{"compound": "NaRb2As", "space_group": "P6_3/mmc, hexagonal", "system": "Sn incorporated on the As sublattice, substitution level 1/8", "method": "DFT-r2SCAN", "lattice constant a [Å]": 5.501, "lattice constant c [Å]": 11.27, "mean distance from the doped site to its 3 nearest neighbours [Å]": 3.297, "change in volume per atom [%]": 2.800}
{"compound": "Co2Mo", "system": "slab model of the (001) surface, ~8 Å slab cut parallel to {0001} of the hexagonal parent structure, with Ru occupying the outermost Co sites", "method": "DFT-HSE06", "density of states within about 0.2 eV of the Fermi level [states/eV per atom]": 0.596}
{"compound": "CuSrO2", "system": "slab model of the (100) surface, ~9 Å thick, outermost Cu replaced by Co", "method": "optB88-vdW", "density of states within about 0.2 eV of the Fermi level [states/eV per atom]": 0.524, "largest spin moment on one atom [μB]": 1.504}
{"compound": "Ni4PdCoB2", "space_group": "Pm, monoclinic", "method": "DFT-r2SCAN", "density of states within about 0.4 eV of the Fermi level [states/eV per atom]": 0.711, "spin polarisation near the Fermi level [%]": -33.15, "largest spin moment on one atom [μB]": 1.780}
{"compound": "Ti2NbC3", "space_group": "P-3m1, trigonal", "system": "(10-10) slab, 5.3 Å slab", "method": "HSE12", "remark": "doubtful: it includes the strain energy of another functional's geometry", "surface energy [J/m²]": 3.97}
{"compound": "Ga5AuTe8", "space_group": "C2, monoclinic", "system": "Sb incorporated on the Te sublattice (site 2 of 4), substitution level 1/16", "method": "DFT-HSE06", "substitution energy [eV]": 1.24}
{"compound": "Sr2BaO", "space_group": "Fd-3m, cubic", "system": "neutral Sr-site vacancy, 32-atom cell, chemical potentials of the pure elements", "method": "r²SCAN+rVV10", "remark": "doubtful", "formation energy [eV]": 0.20}
{"compound": "orthorhombic V2O5", "space_group": "Pmmn, orthorhombic", "system": "Br incorporated on the O sublattice (1-fold site), substitution level 1/20", "measured": "undoped V2O5 (orthorhombic layered (Pmmn)): optical gap 2.24 eV (optical transmission)", "method": "RS-DDH", "calculated widest gap near the Fermi level [eV]": 1.507, "calculated gap between filled and empty levels [eV]": 1.294, "net spin moment of the cell [μB]": 1, "largest spin moment on one atom [μB]": 0.648}
{"compound": "NpAl4", "space_group": "Imma", "measured": "a = 4.42 Å (X-ray diffraction, on the paper's own axes)", "method": "DFT-PBEsol", "remark": "not the ground state", "lattice constant a [Å]": 4.396, "lattice constant b [Å]": 6.043, "lattice constant c [Å]": 13.72}
{"compound": "Ag4Au", "system": "slab model of the (110) surface, parent-cubic {210} orientation, thickness of about 9 Å, with replacement of the outermost silver by copper", "method": "DFT-PBEsol", "remark": "doubtful", "density of states within about 0.2 eV of the Fermi level [states/eV per atom]": 0.326}
{"compound": "GaIn7Se8", "space_group": "R3m, rhombohedral", "system": "freestanding sheet, 1 monolayer", "method": "HSE06+D3", "cleavage energy [J/m²]": 0.19}
{"compound": "Nb2La2Ca3BaO12", "space_group": "Pm, monoclinic", "method": "DFT-HSE06", "density [g/cm³]": 5.169, "mean distance to the nearest neighbour [Å]": 2.113, "lattice constant a [Å]": 5.887, "lattice constant b [Å]": 5.949, "lattice constant c [Å]": 8.383, "β of the conventional cell [°]": 92.28}